Q: What does SevenNet-0+D3(BJ) (machine-learned potential) give for monoclinic BiAgCuO3 (Pc)?
A: The polycrystalline shear modulus in the Voigt-Reuss-Hill approximation is 16.56 GPa, the E_VRH is 46.51 GPa, the νH is 0.405, the vL (polycrystal) is 3.554 km s⁻¹, the polycrystalline shear wave velocity is 1.421 km s⁻¹ and the θD from elastic constants is 196.7 K.

Task: estimate the DFT-PBEsol result for Ruddlesden–Popper Ti2Sr3O7 (I4/mmm) (+0.75% biaxial strain parallel to (100)).
Answer: volume per atom 12.9 Å³ per atom
As measured, unstrained Ti2Sr3O7 (I4/mmm) has a volume of 12.92 Å³/atom (diffraction).

Task: estimate the r²SCAN+rVV10 result for FeIr4Al3 (P4/mmm).
Answer: density of electronic states g(E) within roughly 0.2 eV on either side of the Fermi level 0.440 states/eV per atom, spin polarization near the Fermi level -49.75 % and maximum site-projected spin moment 3.435 μB

Q: What does DFT-r2SCAN give for orthorhombic MgSn3O4 (Amm2)?
A: The conduction-band effective mass is 0.32 m_0.